Calculated properties

## phenacite-type germanium nitride, ε_biax = +3% in the (112̄0) plane
r²SCAN results
average volume per atom: 12.8 Å3/atom

## W2Ru5Ni (Amm2)
r²SCAN results
Debye temperature from elastic constants: 477.3 K

## orthorhombic lead hafnate (Ima2)
GGA-PBEsol results
electron band mass: 0.44 m0

## hexagonal Mg₂Ga (P6̄2c), at 4 GPa
GGA-PBEsol results
average volume per atom: 18.3 Å3/atom
experiment: Mg2Ga (P-62c) at ambient pressure: volume = 20.15 Å³/atom (diffraction)

## Co6ZrSi4 (P-6m2)
GGA-PBEsol results
average volume per atom: 11.6 Å3/atom

## tetragonal VAgZn₆ (P4/mmm)
r²SCAN results
DOS near E_F (about ±0.2 eV): 0.395 states/eV per atom

## cubic Zr₄Pd₇Ge₆ (Im3̄m)
GGA-PBEsol results
calculated energy band gap: 0.00 eV

## Ca2Au3As4 (P4mm)
LAK results
remark: doubtful: it includes the strain energy of another functional's geometry
ΔH_f: -0.34 eV/atom

## tetragonal Sc₄Hf₂TlIn (P4/mmm), ε_biax = -0.75% in the (001) plane
r2SCAN+SOC results
DOS near E_F (about ±0.4 eV): 0.955 states/eV per atom

## 1T-HfS2 (P-3m1)
r2SCAN+D3(BJ) results
calculated density: 6.055 g/cm³
average distance from each atom to its closest neighbor: 2.534 Å
lattice parameter a: 3.620 Å
cell parameter along the c axis: 5.864 Å
mean Hf-site bond distance (CN = 6): 2.534 Å
experiment: density = 6.03 g/cm³, a = 3.63, c = 5.86 Å (1T layered)

## monoclinic YFeIn (C2/m)
PET-OMat-S (machine-learned potential) results
G_H: 28.43 GPa
Young's modulus (Voigt–Reuss–Hill average): 74.63 GPa
ν_H: 0.312
polycrystalline longitudinal elastic wave velocity v_l: 3.942 km s⁻¹
isotropic aggregate V_S: 2.058 km s⁻¹
Debye temperature from elastic constants: 246.9 K

## WNi4 (I4/m), -1.5% biaxial strain in the (110) plane
r²SCAN results
average volume per atom: 11.2 Å3/atom
experiment: unstrained WNi4 (I4/m): volume = 11.67 Å³/atom (diffraction)

## orthorhombic PbSnS₂ (Amm2), ε_biax = +1% in the (001) plane
optB88-vdW results
electron band mass: 0.22 m0

## AuCu2Ag (P4/mmm)
HSE12s results
Debye temperature from elastic constants: 214.6 K

## Pb2MgCdSn2Se6 (C2), -1% biaxial strain in the (010) plane
HSE results
calculated energy band gap: 0.54 eV

## beta-lead dioxide (P4₂/mnm)
AM05 results
remark: doubtful: it includes the strain energy of another functional's geometry
ΔH_f: -0.72 eV/atom
experiment: formation enthalpy = -277.4 kJ/mol, or -0.9584 eV/atom (plattnerite, 298.15 K)

## rhombohedral lutetium oxyfluoride (R3̄m)
r²SCAN results
K_0: 160 GPa

## β-KrF2 (P42/mnm), at 2 GPa
HSE06+D3 results
average volume per atom: 18.6 Å3/atom

## orthorhombic dimolybdenum carbide
r²SCAN results
lattice parameter a: 4.719 Å
b-axis length: 6.059 Å
cell parameter along the c axis: 5.210 Å
calculated density: 9.091 g/cm³
average distance from each atom to its closest neighbor: 2.093 Å
min. C–1NN distance: 2.093 Å
experiment: a = 4.733, b = 6.029, c = 5.205 Å (orthorhombic beta phase, 300 K, Pbcn setting, powder XRD, on the paper's own axes), density = 9.18 g/cm³ (orthorhombic, 298 K)

## orthorhombic Sr₂Si₃ (Cmcm), ε_biax = -1.2% in the (001) plane
PET-OMat-S (machine-learned potential) results
average volume per atom: 24.6 Å3/atom

## orthorhombic mercury(II) metavanadate (Amm2)
OFR2 results
remark: doubtful
hole effective mass (harmonic mean over directions): 1.971 m0

## rhombohedral Ga₂AlB₂P₅ (R3m), R3m ordering, 36% unlike pairs
GGA-PBEsol results
configurational energy relative to the ordered R3m structure containing 14% unlike pairs: 3.620 meV/atom

## chalcopyrite BeCN2 (I-42d)
GGA-PBEsol results
elastic stiffness constant C33: 575.3 GPa
elastic stiffness constant C44: 386.6 GPa
ν_H: 0.155
polycrystalline longitudinal elastic wave velocity v_l: 14.70 km s⁻¹
isotropic aggregate V_S: 9.393 km s⁻¹
Debye temperature from elastic constants: 1683 K

## cubic CoNi₃Se₄ (P4̄3m), ε_biax = -0.5% in the (110) plane
r²SCAN results
net magnetic moment μ: 0.18 μB per atom

## tetragonal CaMn₂P₂ (I4/mmm), ε_biax = -0.5% in the (001) plane
HSE results
net magnetic moment μ: 0.72 μB per atom

## C28H20F4N6 (P21/m), at 1.5 GPa
PET-OMAD-S+D3(BJ) (machine-learned potential) results
average volume per atom: 9.1 Å3/atom
experiment: C28H20F4N6 (P21/m) at ambient pressure: volume = 10.27 Å³/atom (150 K, diffraction)

## tetragonal CaMgGa₂Al (I4̄m2)
HSE results
remark: doubtful: it includes the strain energy of another functional's geometry
ΔH_f: -0.38 eV/atom

## Si3CGe2 (P-4m2)
MACE-MPA-0 (machine-learned potential) results
remark: doubtful: it relaxed to a cell whose proportions differ from the given one's by over 8%
ΔH_f: 0.24 eV/atom

## triclinic C₁₇H₁₀FN₃O₂ (P1̄), at 3 GPa
r2SCAN+D3(BJ) results
remark: without LO-TO splitting
highest phonon wavenumber at q = 0 (without LO–TO splitting): 3303 cm^-1

## rhombohedral Cd₂AlIn₃Se₈ (R3̄m)
GGA-PBEsol results
K_0: 61 GPa

## trigonal HfV₂SiC₄ (P3m1), at 16 GPa
HSE results
calculated energy band gap: 0.00 eV

## monoclinic Sr₂RuFeO₆ (C2/m)
BEEF-vdW results
remark: doubtful: the result may owe much to the strain of another method's geometry
maximum atom-resolved spin moment: 3.731 μ_B